Simulation summary

Within M06, MgTe [F-43m] is found to have a calculated minimum direct band gap of 4.079 eV. In experiments on MgTe (F-43m), the band gap is 3.67 eV (2 K).
LaY3Ge2Mo2O16 [C2, monoclinic] (+1.5% biaxial strain in the (010) plane) was studied in SCAN, where its calculated minimum direct band gap equals 2.584 eV.